Calculations on a substitutional In impurity at the Sn site (In_{Sn}) (next to 4 Ge) in SnSiGe2 (space group P3m1) (sublattice concentration 1/8) with GGA-PBE yield a theoretical highest occupied to lowest unoccupied eigenvalue gap of 0.000 eV. Calculations on a (110)-oriented surface of ReTaS2Te2 (space group Imm2) (slab thickness = 5.1 Å) with r²SCAN yield a CBM depth below vacuum of 4.9 eV. Calculations on a neutral N monovacancy (V_{N}) (next to 1 Ge and 3 Mg) in MgGeN2 (magnesium germanium nitride) (space group P3m1) (36-atom supercell, -2.25% in-plane biaxial strain, (0001)-oriented in the ordered crystal's frame) with LDA yield a theoretical widest DOS gap near the Fermi level EF of 0.895 eV and a theoretical highest occupied to lowest unoccupied eigenvalue gap of 0.000 eV. As measured, MgGeN2 (Pna21) has a band gap of 4.28 eV (film, optical transmittance). Calculations on Si2CGe (space group P3m1) with PET-MAD-S 1.6 (machine-learned potential) yield a V/N of 15 Å^3/atom. Calculations on a freestanding sheet of SnPbO2 (space group P21/m) (1-layer-thick film) with r²SCAN yield an ionization energy of 4.9 eV. With r²SCAN, we obtain for the (100) surface of CuBiOTe (space group P4/nmm) (8.0 Å film) (remark: doubtful: it includes the strain energy of another functional's geometry) a surface energy γ of 0.4 J/m^2. Calculations on a substitutional Hg impurity at the Al site (Hg_{Al}) in AlGaO3 (space group R32) (sublattice concentration 1/8) with HSEsol yield a theoretical widest DOS gap near the Fermi level EF of 3.780 eV, a theoretical highest occupied to lowest unoccupied eigenvalue gap of 0.000 eV, a total magnetization of the cell of 1 Bohr magnetons and a maximum spin magnetic moment on a single atom of 0.189 Bohr magnetons. Experimentally, AlGaO3 (alloy, R-3c) has a band gap of 6.45 eV (film, XPS energy-loss onset). Calculations on a (11-20)-oriented surface of ZnCdTe2 (space group P3m1) (slab thickness = 6.6 Å) with HSE06@PBE yield a theoretical band gap of 2.7 eV. Calculations on the (101) surface of SnSi2 (space group I41/amd) (8.0 Å film, hydrogen-capped) with PBE0 yield a theoretical band gap of 2.1 eV. With r2SCAN+rVV10, we obtain for a (100)-oriented surface of ε-SnAg3 (slab thickness = 9.8 Å) an electronic density of states near the Fermi level (within about 0.2 eV) of 0.252 states/eV per atom. With PBE0, we obtain for a neutral S-on-Re antisite in ReSTe (space group I-4m2) (24-atom cell) a theoretical highest occupied to lowest unoccupied eigenvalue gap of 0.000 eV. Calculations on In3GaSe3S (space group Pm) with SevenNet-l3i5+D3(BJ) (machine-learned potential) yield a bulk elastic modulus of 30 GPa.